First-principles data

* ordered Mg0.75Cd0.125Zn0.125Se (Cmmm, orthorhombic): HSE06@PBE calculated electronic band gap 1.11 eV
* ordered In0.5Ga0.5N (P3m1, trigonal): GW (G0W0 from PBE) calculated electronic band gap 0.95 eV [experiment: In0.5Ga0.5N (alloy, wurtzite, P63mc): band gap = 1.75 eV (film, 295 K, optical absorption)]